Calculations on a neutral Zn-on-Cu antisite (site 2 of 2) in Cu2ZnSiSe4 (space group I-4) (32-atom cell, from the pure elements) with PBEsol yield an E_form of 0.57 eV.
Calculations on the (0001) face of hcp copper (12.6 Å thick film) with EAM (force field) yield a surface energy of 1.22 J/m². In the lab, Cu (Fm-3m) shows a mean surface energy of 1.65 J/m² (solid-vapour).
Calculations on the (11-20) face of InAlSb2 (space group No. 156) (8.9 Å thick film) with optB88-vdW yield an electron affinity χ of 3.94 eV.
Calculations on Al2GaAs3 (space group No. 36) with r2SCAN+rVV10 yield an electron effective mass m* of 0.30 m0.
Calculations on the neutral calcium vacancy (V_Ca) (next to 6 Cl) in a sheet of CaFCl (36-atom simulation cell) with PBE+D3 (remark: doubtful) yield a work function Φ of 7.86 eV.
Calculations on Al5In3P4As2Sb2 (space group Cm) with r2SCAN (remark: doubtful: it includes the strain energy of another functional's geometry) yield an energy of mixing ΔE_mix (reference states: In4P2AsSb and Al4P2AsSb, both in space group Pm) of 13.52 meV/atom.
With PBEsol, we obtain for the neutral bromine vacancy (V_Br) (site 1 of 2) in cesium tetrafluorobromate (CsBrF4) (space group No. 71) (24-atom simulation cell) (remark: doubtful: the moment doesn't fit the electron count, so bands are partly filled on this k-mesh) a total magnetization of the cell of 2.272 Bohr magnetons and a highest spin magnetic moment among all atomic sites of 0.533 Bohr magnetons.
Calculations on the (11-20) surface of AgSnTeSe (space group R3m) (8.4 Å film) with WC yield an electron affinity χ of 4.85 eV.
With PBEsol, we obtain for Ag2Cr3Se5STe (space group No. 157) (remark: doubtful) an electronic density of states near the Fermi level (within about 0.4 eV) of 0.535 states/eV per atom and a spin polarisation of the electronic states near the Fermi level of 57.67 %.
With PBE, we obtain for the (010) face of VNbS4 (space group No. 65) (12.4 Å thick film) a work function Φ of 5.29 eV.
Calculations on the (10-10) face of AuCuSn2 (space group No. 164) (7.3 Å thick film) with PET-OMAD-S (machine-learned potential) yield a surface energy of 0.75 J/m².
With PET-OMat-S (machine-learned potential), we obtain for W2MoSi6 (space group No. 21) an average volume per atom of 13.6 Å3/atom.
With HSE06@PBE, we obtain for the (100) face of rutile germanium dioxide (space group No. 136) (8.9 Å thick film) a VBM depth below vacuum of 9.83 eV.
With HSE06@PBE, we obtain for a two-dimensional (2D) nanosheet of BiSbS3 (space group No. 62) (1 layer thick) a calculated bandgap energy of 2.07 eV.
Calculations on GeSn2N4 (space group No. 6) with PBE yield a calculated largest gap near EF of 0.349 eV and a calculated ε(lowest unoccupied) − ε(highest occupied) of 0.349 eV.
Calculations on arsenic incorporated on the tellurium sublattice (As_Te) (site 1 of 3) in a sheet of Hf2ZrSe3Te3 (16.7% As substitution) with PBE yield an electronic density of states near the Fermi level (within about 0.4 eV) of 0.203 states/eV per atom.
Calculations on HfSeTe (space group No. 156) with rev-vdW-DF2 yield an electronic density of states near the Fermi level (within about 0.2 eV) of 0.147 states/eV per atom.
With PBEsol, we obtain for neutral hydrogen at an interstitial site (H_i) in Cs2LiSbCl6 (space group No. 123) (30-atom simulation cell, with respect to the elemental phases) an E_form of 0.72 eV.
Calculations on gallium incorporated on the silicon sublattice (Ga_Si) (next to 2 Nb, 5 Si and 3 W) in NbWSi4 (space group No. 12) (12.5% Ga substitution) with r2SCAN yield an electronic density of states near the Fermi level (within about 0.4 eV) of 0.284 states/eV per atom.
With r2SCAN, we obtain for MgCdZnCuO4 (space group No. 6) an electronic density of states near the Fermi level (within about 0.4 eV) of 0.252 states/eV per atom, a spin polarisation of the electronic states near the Fermi level of -90.71 % and a highest spin magnetic moment among all atomic sites of 0.630 Bohr magnetons.
With PBE, we obtain for ZnCd2Sb2P4 (space group P-42m) a B0 of 52 GPa.
Calculations on a two-dimensional (2D) nanosheet of Sn2GeSe6 (space group No. 12) (2 layers thick) with PBE+D3 yield a VBM depth below vacuum of 5.75 eV.
Calculations on scandium incorporated on the hafnium sublattice (Sc_Hf) (site 2 of 2) in Hf4TiC5 (space group No. 12) (1/12 substitution) with r2SCAN (remark: doubtful) yield a substitution energy of 1.08 eV.
Calculations on rock-salt lead telluride (space group No. 225) with GFN1-xTB (tight binding) yield an average volume per atom of 30.1 Å3/atom. When it is measured, the volume is 33.90 Å³/atom (diffraction).